DFT results

[DFT (PBE)] Ni3CuAl2 in P-6m2: calculated density = 6.790 g/cm³, average nearest-neighbor distance ⟨d_NN⟩ = 2.400 Å, a = 4.059 Å, cell parameter along the c axis = 5.031 Å, average distance from the Al site to its 11 nearest neighbors = 2.547 Å
[DFT (PBE)] ZnHfTa₂O₈ in P2, monoclinic: calculated density = 8.515 g/cm³, average nearest-neighbor distance ⟨d_NN⟩ = 1.964 Å, a = 4.817 Å, b = 5.799 Å, cell parameter along the c axis = 5.123 Å, conventional unit cell angle β = 90.97 deg
[PBE+D3(BJ)] BiAsSe2Te in R3m: calculated density = 7.091 g/cm³, average nearest-neighbor distance ⟨d_NN⟩ = 2.849 Å, a = 4.051 Å, cell parameter along the c axis = 28.14 Å, average distance from the As site to its 6 nearest neighbors = 2.847 Å
[DFT (PBEsol)] PtRuNi2Si4 in Pm: calculated density = 8.377 g/cm³, average nearest-neighbor distance ⟨d_NN⟩ = 2.333 Å, a = 5.488 Å, b = 3.151 Å, cell parameter along the c axis = 6.027 Å, conventional unit cell angle β = 90.06 deg
[r²SCAN+rVV10] pyrochroite MnH2O2 in P-3m1 (remark: not the ground state): calculated density = 3.422 g/cm³, average nearest-neighbor distance ⟨d_NN⟩ = 1.213 Å, a = 3.306 Å, cell parameter along the c axis = 4.561 Å, average distance from the Mn site to its 6 nearest neighbors = 2.190 Å; vs experiment: density = 3.258 g/cm³ (pyrochroite, 291 K, specific gravity), a = 3.34 Å (brucite type)
[PBE+D3(BJ)] InTe (indium(II) telluride) in P-6m2, hexagonal: calculated density = 5.721 g/cm³, average nearest-neighbor distance ⟨d_NN⟩ = 2.825 Å, a = 4.322 Å, cell parameter along the c axis = 17.40 Å, average distance from the Te site to its 3 nearest neighbors = 2.861 Å; vs experiment: InTe (tetragonal, I4/mcm): density = 6.29 g/cm³
[DFT (r2SCAN)] SrAl₂NbO₆ in R32, rhombohedral: calculated density = 5.388 g/cm³, average nearest-neighbor distance ⟨d_NN⟩ = 1.951 Å, a = 5.234 Å, cell parameter along the c axis = 12.88 Å, average distance from the Nb site to its 3 nearest neighbors = 2.023 Å
[DFT (PBE)] Sr₂HgP₂ in Ibam, orthorhombic: calculated density = 5.201 g/cm³, average nearest-neighbor distance ⟨d_NN⟩ = 2.870 Å, a = 7.119 Å, b = 12.37 Å, cell parameter along the c axis = 6.350 Å, average distance from the Hg site to its 4 nearest neighbors = 2.736 Å
[DFT (PBEsol)] Ti₃Nb₃Ga₂ in Pmm2, orthorhombic: calculated density = 7.184 g/cm³, average nearest-neighbor distance ⟨d_NN⟩ = 2.583 Å, a = 5.045 Å, b = 5.111 Å, cell parameter along the c axis = 5.036 Å, average distance from the Ti site to its 14 nearest neighbors = 2.941 Å
[DFT (PBE)] SnSi2O6 in C222: calculated density = 2.999 g/cm³, average nearest-neighbor distance ⟨d_NN⟩ = 1.669 Å, a = 5.264 Å, b = 9.620 Å, cell parameter along the c axis = 5.923 Å, average distance from the Sn site to its 4 nearest neighbors = 1.938 Å
[DFT (PBEsol)] Ni2AgSn in Fm-3m, +2.4% biaxial strain in the (110) plane: calculated density = 9.879 g/cm³, average nearest-neighbor distance ⟨d_NN⟩ = 2.613 Å, shortest center-to-vertex distance in the Ag coordination polyhedron = 2.631 Å, longest Ag–X distance (X = first-shell neighbor) = 2.687 Å, out-of-plane strain normal to (110) = -2.217 %
[DFT (PBEsol)] TlSbTe₂ (thallium antimony ditelluride) in P4/mmm, tetragonal: calculated density = 8.414 g/cm³, average nearest-neighbor distance ⟨d_NN⟩ = 3.277 Å, a = 5.917 Å, cell parameter along the c axis = 3.277 Å, average distance from the Sb site to its 10 nearest neighbors = 3.361 Å; vs experiment: TlSbTe2 (R-3m): density = 7.26 g/cm³
[rev-vdW-DF2] AuTlAsCl in P3m1, trigonal: calculated density = 6.785 g/cm³, average nearest-neighbor distance ⟨d_NN⟩ = 2.683 Å, a = 4.295 Å, cell parameter along the c axis = 7.841 Å, average distance from the Tl site to its 4 nearest neighbors = 2.919 Å
[DFT (r2SCAN)] AgPbSi in P6₃/mmc, hexagonal: calculated density = 8.729 g/cm³, average nearest-neighbor distance ⟨d_NN⟩ = 2.920 Å, a = 5.081 Å, cell parameter along the c axis = 5.839 Å, average distance from the Ag site to its 14 nearest neighbors = 3.226 Å
[DFT (PBEsol)] half-Heusler LiMgP in F-43m, cubic: calculated density = 1.944 g/cm³, average nearest-neighbor distance ⟨d_NN⟩ = 2.584 Å, a = 5.968 Å, average distance from the Mg site to its 4 nearest neighbors = 2.584 Å; vs experiment: a = 5.998 Å (cubic MgAgAs type (C1b, half-Heusler), 300 K, neutron powder diffraction)
[DFT (PBEsol)] Ba2TiO4 in I4/mmm: calculated density = 6.047 g/cm³, average nearest-neighbor distance ⟨d_NN⟩ = 2.203 Å, a = 3.996 Å, cell parameter along the c axis = 13.30 Å, average distance from the Ba site to its 9 nearest neighbors = 2.794 Å; vs experiment: Ba2TiO4 (P21/c): density = 5.3 g/cm³ (pycnometric)